| formula | space group | system | theory | remark | result | lab value |
|---|---|---|---|---|---|---|
| orthorhombic SnSiO4 | Cmmm | -1.2% isotropic strain within the (010) plane | RPBE | without LO-TO splitting | highest-frequency Γ mode without LO–TO splitting 809 1/cm | - |
| hexagonal WS2 | P63/mmc | +1% axial strain in the [11-20] direction | PET-OMAD-S+D3(BJ) (machine-learned potential) | without LO-TO splitting | highest-frequency Γ mode without LO–TO splitting 437 1/cm | WS2 (P63/mmc): highest zone-centre phonon 438 cm⁻¹ (at 300 K, by infrared reflectance, on a pressed pellet) |
| 1T-PtSe2 | P-3m1 | +2.4% isotropic strain within the (0001) plane | PBE+D3(BJ) | without LO-TO splitting | highest-frequency Γ mode without LO–TO splitting 209 1/cm | - |
| tetragonal SrCaNb2O6 | I-42m | - | SevenNet-0 (machine-learned potential) | - | formation enthalpy -2.76 eV per atom | - |